LaPtAlSi2 (I4mm), (100) surface, 6.5 Å film
functional: HISS
density of states within about 0.2 eV of the Fermi energy: 0.333 states/eV per atom

NiAgAl3 intermetallic (R3m, #160), (11-20)-oriented surface, slab thickness = 8.5 Å
functional: DFT (LDA)
density of states within about 0.2 eV of the Fermi energy: 0.501 states/eV per atom

Ru4Ir4Ni intermetallic (I4/mmm, #139), (001)-oriented surface, slab thickness = 3.8 Å
functional: DFT-PBEsol
density of states within about 0.2 eV of the Fermi energy: 1.842 states/eV per atom

SrMg2Ag intermetallic (Cmcm, #63)
functional: mTASK
density of states within about 0.2 eV of the Fermi energy: 0.427 states/eV per atom

TiTaSi (titanium tantalum silicide) (P31m, #157), Sb substitutional on Si (6-fold site), 1/9 substitution
functional: BEEF-vdW
remark: doubtful: it includes the strain energy of another functional's geometry
substitution energy E_sub: 2.2 eV

breyite (CaSiO3), In substitutional on Ca (site 3 of 3), 1/6 substitution
functional: MACE-MPA-0 (machine-learned potential)
substitution energy E_sub: 4.9 eV

Cu3GeO4 (110) surface (Pmn21, #31), slab thickness = 8.3 Å
functional: HSE12
maximum spin magnetic moment on a single atom: 0.609 Bohr magnetons

BaCaSn2O6 (barium calcium tin oxide) (Pmn21, #31), neutral O monovacancy (site 2 of 4), periodic cell with 40 atoms
functional: HISS
calculated energy of the lowest unoccupied state relative to the highest occupied state: 2.002 eV

TiCu8 intermetallic (I4/mmm, #139)
functional: DFT-r2SCAN
unit-cell edge length a: 7.754 angstrom
lattice constant c: 3.605 angstrom

PtCo2Cu3 intermetallic (Pm, #6)
functional: MACE-MPA-0 (machine-learned potential)
cell volume per atom: 12 Å3/atom

KBiS2 (potassium bismuth sulfide) (P-3m1, #164), (10-10)-oriented surface, slab thickness = 10.5 Å
functional: MS1
calculated direct band gap: 2.070 eV
measured: bulk KBiS2 (alloy, Fm-3m): band gap = 1.23 eV (diffuse reflectance)

Y3Pt8Cu intermetallic (P1, #1), neutral O interstitial, periodic cell with 36 atoms
functional: DFT-PBEsol
density of states within about 0.4 eV of the Fermi energy: 0.528 states/eV per atom

MnPt2Se6 (manganese platinum selenide) (C2/m, #12), free-standing 2D crystal, thickness 1 layer
functional: DFT (LDA)
IP: 5.6 eV

Pb2AcNaSe2S2 (Imm2, #44)
functional: DFT-HSE06
E_form: -1.3 eV atom⁻¹

B4PAs2Sb (11-20) surface (R3m, #160), slab thickness = 8.5 Å
functional: HISS+SOC
E_vac − E_CBM: 4.4 eV

Bi2Sb4SeTe8 (P3m1), neutral Sb-on-Te antisite (site 3 of 8), 45-atom cell, from the pure elements
functional: r2SCAN+D3(BJ)-ATM
formation energy E_f: 1.1 eV

PtSbSe (P3m1, #156), As substitutional on Sb, 1/9 substitution
functional: PET-OMAD-S (machine-learned potential)
substitution energy E_sub: 0.3 eV

Cr2Mn intermetallic (P-3m1, #164), (11-20)-oriented surface, slab thickness = 9.8 Å
functional: MACE-MPA-0 (machine-learned potential)
γ_surf: 2.7 J m-2

Nb3W4Mo4 intermetallic (C2/m, #12), (110)-oriented surface, slab thickness = 8.9 Å
functional: DFT-PBEsol
workfunction: 4.5 eV

NbWMo intermetallic, (110)-oriented slab, ~8 Å thick ({10-10} of the parent hexagonal lattice), outermost W replaced by Al
functional: MS-PBEl
calculated Eg: 0.0 eV

Rh4Cu5 intermetallic (I4/mmm, #139), Ni substitutional on Cu (next to 4 Cu and 8 Rh), 1/15 substitution
functional: r2SCAN+rVV10
density of states within about 0.4 eV of the Fermi energy: 1.070 states/eV per atom

Sc4Zr5 intermetallic (I4/mmm, #139)
functional: DFT-HSE06
calculated Eg: 0.0 eV

WSTe (R3m), sheet, 2 layers
functional: HISS
electron effective mass: 0.51 m_0

La6TaO12 (lanthanum tantalum oxide) (R-3, #148), neutral La monovacancy, periodic cell with 38 atoms
functional: DFT-r2SCAN
density of states within about 0.4 eV of the Fermi energy: 0.949 states/eV per atom

TiCoNiZn intermetallic (I-4m2, #119)
functional: PET-OMat-S (machine-learned potential)
elastic constant C44: 103.4 GPa
Poisson's ratio (Hill): 0.348
longitudinal sound velocity vl (polycrystalline): 5.603 km/s
polycrystalline transverse sound velocity: 2.704 km/s
Debye temperature from elastic wave velocities: 390.9 K

MgSn2O5 (Cmc21), neutral O vacancy (site 4 of 5), 32-atom cell, from the pure elements
functional: DFT-HSE06
formation energy E_f: 4.0 eV

PdPt6CaSr2B2 (C2/m, #12), Cu substitutional on Pt, 1/18 substitution
functional: DFT-r2SCAN
density of states within about 0.4 eV of the Fermi energy: 0.244 states/eV per atom

AgRh3Ni4Pt intermetallic (Cm, #8)
functional: DFT-PBEsol
net magnetic moment μ: 0.5 μB/atom

W2MoVSe8 (Pmm2)
functional: rVV10
density of states within about 0.4 eV of the Fermi energy: 0.383 states/eV per atom

VSnS2Se2 (P2/m), sheet, 1 layer
functional: DFT (LDA)
net magnetic moment μ: 0.0 μB/atom

Zn3In intermetallic (Cmcm, #63), (010)-oriented surface, slab thickness = 12.6 Å
functional: DFT-PBEsol
γ_surf: 0.5 J m-2

NiTa2S6 (nickel tantalum sulfide) (C2/m, #12)
functional: BEEF-vdW
density of states within about 0.2 eV of the Fermi energy: 0.147 states/eV per atom